Simulation summary

| Crystal | Space group | Case | Functional | Remark | Result | experiment |
|---|---|---|---|---|---|---|
| Pd₄Mg₃Al | P4/mmm | ordered P4/mmm structure with 50% unlike-atom pairs | WC | - | calculated energy band gap 0.00 eV | - |
| elpasolite Cs2NaYBr6 | Fm-3m | +0.8% biaxial strain in the (001) plane | GGA-PBEsol | - | electron effective mass m* 1.23 m_0 | - |
| SrMn₂Al₉ | P6/mmm | - | WC | - | DOS within ~0.4 eV of E_F 0.497 states/eV per atom; spin polarisation near the Fermi level -25.60 %; maximum spin magnetic moment on a single atom 1.284 Bohr magnetons | - |
| InAl₂B₂Sb₄P | Imm2 | - | MACE-MPA-0 (machine-learned potential) | - | VRH shear modulus G 28.30 GPa; modulus of elasticity (Hill average) 74.71 GPa; Poisson's ratio from the Hill-averaged bulk and shear moduli 0.320; empirically predicted hardness H_V 4.273 GPa; longitudinal acoustic velocity (polycrystalline average) 4.671 km/s; v_t (polycrystal) 2.403 km/s | - |
| Hf₄CO | Cmmm | - | AM05 | - | DOS within ~0.2 eV of E_F 0.450 states/eV per atom | - |
| CsLi3Ta4S12 | Im-3 | - | GGA-PBEsol | - | enthalpy of formation -1.01 eV atom⁻¹ | - |
| NaLiTa₂O₆ | R3 | ordered R3 structure with 50% unlike-atom pairs | SevenNet-l3i5+D3(BJ) (machine-learned potential) | - | enthalpy of formation -2.57 eV atom⁻¹ | - |
| Sn₃Si₂C₃ | Fmm2 | - | GGA-PBEsol | - | DOS within ~0.2 eV of E_F 0.510 states/eV per atom | - |
| hexagonal tantalum diboride | - | under +2.4% shear between [0001] and [112̄0] | GGA-PBEsol | - | DOS within ~0.2 eV of E_F 0.325 states/eV per atom; avg. Fermi velocity v_F 8.840 10⁵ m/s; strain energy E_s 3.873 meV atom⁻¹; stress in shear 5.577 GPa | - |
| C11H20N2S3 | P1 | - | rVV10 | - | average volume per atom 9.7 Å³/atom | - |
| hexagonal zinc telluride | P6₃mc | -2.4% isotropic strain within the (101̄0) plane | DFT-LDA | doubtful: the result may owe much to the strain of another method's geometry | calculated E_g^dir 1.038 eV | ZnTe (P63mc): band gap 2.3 eV (nanostructure, micro-photoluminescence of single nanowires at room temperature) |
| silver fluoride | - | two-dimensional structure | r²SCAN | - | E_vac − E_CBM 5.43 eV | - |